Calculated properties

cubic LiGdIrH6 (No. 216) by DFT-r2SCAN → calculated density 7.08 g/cm^3, atomisation energy per atom 3.52 eV/atom, total DOS at the Fermi energy 0.196 per eV per atom
tetragonal thorium diantimonide (No. 139) by DFT-r2SCAN → 300 K resistivity of 8-nm-wide square nanowires calculated with the r²SCAN functional 46.5 μΩ-cm
LiBaAlF6 (F-43m) by DFT-r2SCAN → E_form -3.84 eV/atom
orthorhombic CsBiMgSe3 (No. 63) by r2SCAN+rVV10 → E_form -1.09 eV/atom
rhombohedral Al2Hf5N3 (No. 166) by DFT-r2SCAN → calculated density 11.09 g/cm^3, formation energy with respect to competing phases 33 meV atom⁻¹, atomisation energy per atom 6.65 eV/atom, total DOS at the Fermi energy 0.34 per eV per atom
monoclinic WTeO5 (No. 9) by DFT-HSE06 → calculated band gap 3.46 eV
Li2SrCd3 (P6/mmm) by DFT-r2SCAN → E_form -0.26 eV/atom
hexagonal Sr5As3 (No. 193) by r2SCAN+rVV10 → calculated density 4.39 g/cm^3, formation energy with respect to competing phases -22 meV atom⁻¹, atomisation energy per atom 3.66 eV/atom, total DOS at the Fermi energy 0.04 per eV per atom
cubic Mg3Ge (No. 225) by DFT-PBEsol → volume 20.6 Å3/atom
rhombohedral ScInTe2 (No. 166) by r2SCAN+rVV10 → volume 30.1 Å3/atom
trigonal stannic sulfide (No. 165) by r2SCAN+rVV10 → E_form -0.51 eV/atom; vs expt.: SnS2 (P-3m1): formation enthalpy -153 kJ/mol
tetragonal Ba2CrSe2Br2 (No. 139) by DFT-HSE06 → calculated minimum vertical gap between the valence and conduction bands 2.24 eV